Calculated properties

| crystal | symmetry | system | experimental value | method | remark | result |
|---|---|---|---|---|---|---|
| MgAg | R-3m | - | MgAg (Pm-3m): volume = 18.00 Å³/atom (diffraction) | GGA-PBEsol | - | volume 18.1 Å³/atom |
| WC-type NbN | - | +2.25% equibiaxial strain in (0001) | - | rev-vdW-DF2 | - | density of states within about 0.2 eV of the Fermi level 0.133 states/eV per atom; energy relative to the unstrained cell 23.96 meV/atom; mean in-plane stress, positive in tension 15.08 GPa |
| Ta2ZnSn | Pmmm | - | - | SCAN | doubtful | mean Fermi velocity 5.025 10⁵ m/s |
| Pb2SSe | R3m | - | PbS0.5Se0.5 (alloy, Fm-3m): band gap = 0.33 eV (300 K) | HSE06 hybrid DFT | - | calculated smallest direct gap 1.965 eV |
| Ge2BiGaTe5 | P3m1 | uniaxial strain ε = +1% along [1-100] | - | rev-vdW-DF2 | doubtful: the cells may differ in a second way, such as a distortion that only some of them made, so their differences needn't come from the stated change | density of states within about 0.2 eV of the Fermi level 0.386 states/eV per atom; energy relative to the unstrained cell -0.590 meV/atom |
| TiWO5 | I4mm | - | - | GGA-PBE | doubtful | mean electron effective mass 0.38 m_e |
| Sn2Pb4Se3Te3 | Cm | - | - | HSE06@PBE | - | calculated band gap 0.41 eV |
| RuNi3Si8 | C2/m | - | - | r2SCAN+rVV10 | - | volume 13.3 Å³/atom |
| As4Se4BrClI2 | - | sheet, +1.5% uniaxial strain along a shortest lattice vector | - | GGA-PBE | - | ionization energy 5.34 eV |
| cubic perovskite SrHfO3 | - | uniaxial strain ε = -0.8% along [110] | - | optB88-vdW | - | volume 13.8 Å³/atom |
| Nb2Zr2TiN5 | R-3m | using the Hf2Zr2TiN5 cell parameters | - | SCAN | doubtful: the k-mesh, or the interpolation on it, may be too coarse | density of states within about 0.2 eV of the Fermi level 0.370 states/eV per atom |
| NbWSi4 | C2/m | uniaxial strain ε = -0.75% along [010] | - | GGA-PBE | - | longest distance from W to its first shell of neighbours 2.683 Å; mean transverse strain 0.210 % |
| CdHgS2 | R3m | uniaxial strain ε = +1% along [11-20] | - | HSE06@PBE | - | calculated smallest direct gap 0.947 eV |
| WMoSSe3 | P3m1 | [1-100], [11-20] shear strain component = +4.5% | - | GGA-PBE | doubtful | mean electron effective mass 0.56 m_e |
| Sn2PtS6 | P-3m1 | - | - | PBE+D3(BJ) | - | lowest optical phonon at the zone centre (negative if imaginary) 27.13 cm⁻¹; mean electronic relative permittivity 10.75; long-wavelength refractive index (mean over directions) 3.279 |
| MoAg | Pm-3m | - | - | EAM (force field) | - | shear modulus (Hill average) 78.68 GPa; Young's modulus (Hill average) 210.7 GPa; Poisson's ratio (Hill average) 0.339; longitudinal speed of sound in a polycrystal 5.602 km/s; transverse speed of sound in a polycrystal 2.764 km/s; elastic Debye temperature 363.4 K |
| MnP-type PtSi | - | -1.5% equibiaxial strain in (001) | - | GGA-PBE | - | longest distance from Si to its first shell of neighbours 2.846 Å; strain normal to the (001) plane 1.468 % |
| HfMoSi4 | Cmme | using the WMoSi4 cell parameters | - | optB88-vdW | - | calculated band gap 0.00 eV |
| Sb4SeTe5 | - | ultrathin sheet, biaxially strained in plane by +2% | - | PET-MAD-S 1.6 (machine-learned potential) | without LO-TO splitting | highest zone-center phonon frequency 178 cm-1 |
| ZrVTa2Ti2C6 | P3m1 | -1% equibiaxial strain in (0001) | - | GGA-PBEsol | - | lattice constant a 3.076 Å; lattice constant c 15.23 Å; density 8.942 g/cm³; mean distance to the nearest neighbour 2.164 Å; shortest distance from Ti to its first shell of neighbours 2.141 Å; longest distance from Ti to its first shell of neighbours 2.184 Å |
| GeSi5N8 | I-4 | +4.5% equibiaxial strain in (100) | - | DFT-LDA | doubtful | hole mass (harmonic mean over directions) 1.354 m_e |
| rhombohedral Sb | R-3m | +2% biaxial strain in the (0001) plane | - | GGA-PBEsol | - | lowest optical phonon at the zone centre (negative if imaginary) 70.48 cm⁻¹ |
| GaInAsN | R3m | - | - | PET-MAD-S 1.6 (machine-learned potential) | - | shear modulus (Hill average) 22.51 GPa; Young's modulus (Hill average) 61.61 GPa; elastic constant C11 88.59 GPa; elastic constant C12 58.10 GPa; elastic constant C13 68.33 GPa; elastic constant C33 180.2 GPa |
| VFe6Co5 | Cmmm | +4.5% shear strain between [100] and [010] | - | WC | doubtful | net magnetic moment 1.93 μB/atom |
| Re3Mn3In2C2 | P4mm | - | - | PET-OMat-S (machine-learned potential) | not the ground state | formation energy 0.20 eV/atom |
| PbZn2PBi | P4mm | - | - | PET-OMAD-S (machine-learned potential) | without LO-TO splitting | highest zone-center phonon frequency 232 cm-1 |
| SnSi4CGe4 | R3m | 3 GPa | - | LAK | - | volume 20.5 Å³/atom |
| TiMo3Co8 | P-4m2 | under biaxial strain of +2% in the (001) plane, other dimensions fixed | - | GGA-PBEsol | - | mean distance to the nearest neighbour 2.442 Å; shortest distance from Co to its first shell of neighbours 2.324 Å; longest distance from Co to its first shell of neighbours 2.362 Å |
| Pt3Au2CuSn6 | P-3m1 | - | - | revPBE | - | density of states within about 0.4 eV of the Fermi level 0.436 states/eV per atom |
| Na4SrTe2F2 | P4/mmm | - | - | DFT-LDA | - | hole mass (harmonic mean over directions) 0.967 m_e |
| Ga4Al4P7As | P3m1 | -1% uniaxial strain along [0001] | - | GGA-PBEsol | - | mean transverse strain 0.196 % |
| RuRhAl2 | P2/m | P2/m order | - | rSCAN | doubtful: it includes the strain energy of another functional's geometry | energy relative to the Pm order 3.004 meV/atom |